{"formula": "MnP-type TeZr", "sg": "#62", "case": "under 3 GPa", "xc": "MS-PBEl", "volume per atom [Å^3/atom]": 23.6, "measured": "TeZr (Pnma) at ambient pressure: volume = 24.20 Å³/atom (293 K, diffraction)"}
{"formula": "NiSi2Ta2", "sg": "#127", "xc": "r2SCAN", "volume per atom [Å^3/atom]": 14.2}
{"formula": "MgInGaTe4", "sg": "I-4", "xc": "PBEsol", "volume per atom [Å^3/atom]": 32.7}
{"formula": "Pd2Sb", "sg": "Cmc21", "xc": "SOGGA", "volume per atom [Å^3/atom]": 16.9}
{"formula": "Co3Mn5Ni6", "sg": "#8", "xc": "PBEsol", "remark": "doubtful", "volume per atom [Å^3/atom]": 10.3}
{"formula": "Cu3Mg", "sg": "#221", "xc": "r2SCAN", "volume per atom [Å^3/atom]": 12.9}
{"formula": "AlCsS2", "sg": "#15", "case": "-0.75% axial strain in the [010] direction", "xc": "r2SCAN", "volume per atom [Å^3/atom]": 31.1}
{"formula": "eta-AuSn4", "sg": "#68", "case": "starting from the Ccca structure", "xc": "TM", "volume per atom [Å^3/atom]": 24.5, "measured": "AuSn4 (Aea2): volume = 24.84 Å³/atom (diffraction)"}
{"formula": "AgIr4Ni2", "sg": "#44", "xc": "PET-OMat-S (machine-learned potential)", "volume per atom [Å^3/atom]": 14.0}
{"formula": "fcc Ar", "sg": "Fm-3m", "case": "at 8 GPa", "xc": "LDA", "volume per atom [Å^3/atom]": 21.2}
{"formula": "AuCoCu4Sn6", "sg": "#164", "case": "under 5 GPa", "xc": "r2SCAN", "volume per atom [Å^3/atom]": 18.0}
{"formula": "Ca2Li4Zn3Ga", "sg": "P-4m2", "xc": "r2SCAN", "volume per atom [Å^3/atom]": 20.5}
{"formula": "In2PdRh", "sg": "#123", "case": "initial space group P4/mmm, form 2", "xc": "PET-OMat-S (machine-learned potential)", "volume per atom [Å^3/atom]": 17.5}
{"formula": "Au2HgSe4Si", "sg": "#31", "xc": "r2SCAN", "volume per atom [Å^3/atom]": 26.1}
{"formula": "MoIr5Si4", "sg": "P4/mmm", "xc": "PBEsol", "volume per atom [Å^3/atom]": 13.3}
{"formula": "Al2C2CrNb3", "sg": "#156", "xc": "HSE06", "volume per atom [Å^3/atom]": 13.5}
{"formula": "Ni2Sc", "sg": "#227", "case": "-1% axial strain in the [001] direction", "xc": "PBEsol", "volume per atom [Å^3/atom]": 13.1, "measured": "unstrained Ni2Sc (Fd-3m): volume = 13.72 Å³/atom (diffraction)"}
{"formula": "GeGa2S4", "sg": "C2/m", "xc": "PET-MAD-S 1.6 (machine-learned potential)", "volume per atom [Å^3/atom]": 21.3}
{"formula": "Hf4S3Se7Sn", "sg": "#156", "case": "+1.6% axial strain in the [1-100] direction", "xc": "r2SCAN+D3(BJ)", "volume per atom [Å^3/atom]": 24.6}
{"formula": "S7SeTiW3", "sg": "#156", "xc": "r2SCAN+D3(BJ)", "volume per atom [Å^3/atom]": 18.5}
{"formula": "GeMg6O8", "sg": "#225", "xc": "HSE06", "volume per atom [Å^3/atom]": 9.8}
{"formula": "CePtNi3Pd", "sg": "Imma", "xc": "SevenNet-0 (machine-learned potential)", "volume per atom [Å^3/atom]": 15.5}
{"formula": "AgAl6RhRu2", "sg": "#38", "xc": "PET-OMat-S (machine-learned potential)", "volume per atom [Å^3/atom]": 14.4}
{"formula": "AuRhSe2", "sg": "#194", "xc": "PBEsol", "volume per atom [Å^3/atom]": 21.7}